{"compound": "sudburyite (palladium antimonide)", "space_group": "P63/mmc, #194", "system": "(0001) biaxial strain, ε = +3%", "method": "LDA", "mean atomic volume [Å3/atom]": 20.6, "experiment": "unstrained PdSb (P63/mmc): volume 20.10 Å³/atom (diffraction)"}
{"compound": "cubic Pd (palladium)", "space_group": "Fm-3m, #225", "system": "external pressure of 8 GPa", "method": "AM05", "mean atomic volume [Å3/atom]": 14.1, "experiment": "Pd (Fm-3m) at ambient pressure: volume 14.75 Å³/atom (diffraction)"}